DFT results

compound & symmetry & system & experiment & functional & remark & result \\
\hline
Pb$_{4}$SiIBr$_{3}$ & P$\bar{4}$3m, cubic & - & - & DFT-LDA & - & crystal density 5.960 g/cm³; mean nearest-neighbor separation 2.952 angstrom; lattice parameter a 6.986 angstrom; mean Pb-site bond distance (CN = 5) 3.075 angstrom \\
Cs$_{2}$PbF$_{6}$ & Fm$\bar{3}$m, cubic & keeping the Cs$_{2}$GeF$_{6}$ lattice & - & PET-MAD-S 1.6 (machine-learned potential) & - & longitudinal sound speed in the polycrystalline material 2.838 km/s; polycrystalline shear wave velocity 1.692 km/s; θ$_{D}$ from the mean sound velocity 205.1 K \\
Y4SiO8 & C2/m & at 1.5 GPa & - & r2SCAN meta-GGA & - & calculated smallest direct gap 4.226 eV \\
CoPtPdNi & P4mm, tetragonal & - & - & PET-OMat-S (machine-learned potential) & - & isotropic shear modulus μ (Hill approximation) 83.54 GPa; VRH Young's modulus 215.4 GPa; stiffness matrix element C11 316.1 GPa; stiffness matrix element C12 79.16 GPa; stiffness matrix element C13 130.4 GPa; stiffness matrix element C33 226.1 GPa \\
ZnCo$_{6}$P$_{4}$ & P$\bar{6}$m2, hexagonal & - & - & r2SCAN meta-GGA & - & crystal density 7.449 g/cm³; mean nearest-neighbor separation 2.250 angstrom; lattice parameter a 6.547 angstrom; c-axis length 3.260 angstrom; mean Zn-site bond distance (CN = 12) 2.708 angstrom \\
LaTiO$_{3}$ & P$\bar{3}$m1, trigonal & - & - & DFT (PBE) & - & lattice parameter a 3.695 angstrom; c-axis length 11.31 angstrom; crystal density 5.830 g/cm³; mean nearest-neighbor separation 2.181 angstrom; shortest center-to-vertex distance in the Ti coordination polyhedron 1.947 angstrom; longest Ti bond length in the first coordination shell 2.166 angstrom \\
HfZr2Nb2N5 & R3m & - & - & r2SCAN meta-GGA & - & atomic volume 11.4 Å^3/atom \\
WReS$_{2}$Se$_{2}$ & P3m1, trigonal & - & - & rev-vdW-DF2 & - & atomic volume 19.0 Å^3/atom \\
ScYN2 & P4/mmm & - & - & DFT (PBEsol) & - & isotropic shear modulus μ (Hill approximation) 141.3 GPa; VRH Young's modulus 338.3 GPa; stiffness matrix element C11 372.6 GPa; stiffness matrix element C12 93.94 GPa; stiffness matrix element C13 90.67 GPa; stiffness matrix element C33 380.0 GPa \\
SnCdS2 & P4/mmm & - & - & PET-OMAD-S (machine-learned potential) & - & formation energy -0.49 eV per atom \\
ordered Al$_{0.25}$In$_{0.75}$P & P$\bar{4}$3m, cubic & uniaxially strained by -1% along [110] & Al0.25In0.75P (alloy, P63mc): band gap 2.05 eV (nanostructure, 300 K, cathodoluminescence) & GW (G0W0 from PBEsol) & - & calculated smallest direct gap 1.786 eV \\
alpha-MnSO$_{4}$ & - & +2.4% strain along [010], no Poisson relaxation & - & SevenNet-0 (machine-learned potential) & - & strain energy per atom 1.634 meV/atom; uniaxial stress (+ tensile, − compressive) 1.825 GPa \\
ordered CoGe$_{0.5}$Si$_{0.5}$ & P2$_{1}$, monoclinic & uniaxially strained by -1.5% along [100] & - & r2SCAN meta-GGA & - & strain energy per atom 2.156 meV/atom; uniaxial stress (+ tensile, − compressive) -4.150 GPa \\
AgCu$_{5}$Al$_{2}$ & R$\bar{3}$m, rhombohedral & - & - & PET-OMAD-S (machine-learned potential) & - & B$_{0}$ 131 GPa \\
PbZrO3 & Amm2 & +2% uniaxial strain along [010], other dimensions held & - & r2SCAN meta-GGA & - & mean nearest-neighbor separation 2.106 angstrom; shortest center-to-vertex distance in the Pb coordination polyhedron 2.342 angstrom; longest Pb bond length in the first coordination shell 2.663 angstrom \\
NiO$_{2}$ & - & two-dimensional crystal & - & HSE06 hybrid DFT & doubtful: the step to a band edge, which was taken from another method's bands, may not hold here & E$_{vac}$ − E$_{VBM}$ 9.67 eV \\
beta-quartz GeO2 & P6222 & at 12 GPa & GeO2 (P42/mnm) at ambient pressure: volume 9.20 Å³/atom (diffraction) & DFT (PBEsol) & - & atomic volume 14.2 Å^3/atom \\
Na$_{2}$VMo$_{2}$O$_{8}$ & P$\bar{1}$, triclinic & - & - & r2SCAN meta-GGA & - & maximum atom-resolved spin moment 2.480 μ_B \\
C54 TiSi2 & Fddd & +2.4% uniaxial strain along [100], other dimensions held & - & DFT-LDA & - & D(E) averaged from about 0.2 eV below to about 0.2 eV above E$_{F}$ 0.357 states/eV per atom; strain energy per atom 7.372 meV/atom; uniaxial stress (+ tensile, − compressive) 7.640 GPa \\
GaInAsSb & Pmm2 & - & - & r2SCAN meta-GGA & - & calculated band gap E$_{g}$ 0.00 eV \\
Li$_{2}$ZnO$_{4}$ & I4$_{1}$/amd, tetragonal & - & - & DFT (PBEsol) & without LO-TO splitting & ω$_{max}$(Γ) 549 1/cm \\
BiFeO$_{3}$ & R3c, rhombohedral & -0.5% (0001) biaxial strain & unstrained BiFeO3 (R3c): volume 12.47 Å³/atom (295 K, diffraction) & DFT (PBEsol) & not the ground state & atomic volume 11.5 Å^3/atom \\
AsSbSeTe2 & Imm2 & - & - & DFT (PBEsol) & - & formation energy 0.04 eV per atom \\
Rb$_{2}$NiTe$_{2}$ & Immm, orthorhombic & uniaxially strained by -1% along [010] & - & DFT (PBE) & - & minimum optical phonon frequency ω$_{min}$ at the Γ point (imaginary modes negative) 41.66 1/cm \\
Ga2Al2B3As7 & I-4m2 & - & - & DFT (PBEsol) & - & calculated smallest direct gap 0.556 eV \\
Sr$_{2}$HfZrO$_{6}$ & Pmm2, orthorhombic & - & - & r2SCAN meta-GGA & doubtful & atomic volume 14.1 Å^3/atom \\
PbHgSSe & Pmm2, orthorhombic & under an applied pressure of 4.5 GPa & - & SCAN & - & D(E) averaged from about 0.2 eV below to about 0.2 eV above E$_{F}$ 0.200 states/eV per atom; average band velocity magnitude at E$_{F}$ 8.369 10⁵ m/s \\
L12 Pt3Ni & Pm-3m & - & - & DFT-LDA & - & stiffness matrix element C44 125.4 GPa; maximum atom-resolved spin moment 0.478 μ_B; polycrystalline Poisson's ratio ν (Hill average) 0.345; longitudinal sound speed in the polycrystalline material 4.681 km/s; polycrystalline shear wave velocity 2.279 km/s; θ$_{D}$ from the mean sound velocity 318.1 K \\
Mg$_{2}$SnGeO$_{6}$ & R3, rhombohedral & - & - & PBE+D3 & - & calculated smallest direct gap 2.512 eV \\
CdZn$_{2}$Te$_{3}$ & C222$_{1}$, orthorhombic & (100)-plane biaxial strain: +2.25%, cell clamped out of plane & - & GLLB-SC & - & average electron effective mass 0.08 m_0 \\
Sn9Si7 & Pm & - & - & rSCAN & - & calculated band gap E$_{g}$ 0.00 eV \\
Ti$_{3}$Co$_{3}$Ge$_{2}$Si & P$\bar{6}$2m, hexagonal & +1% (0001) biaxial strain & - & DFT (PBE) & doubtful: the average over energy may be far from the value at the Fermi level itself, and can even change the other way & D(E) averaged from about 0.2 eV below to about 0.2 eV above E$_{F}$ 0.872 states/eV per atom \\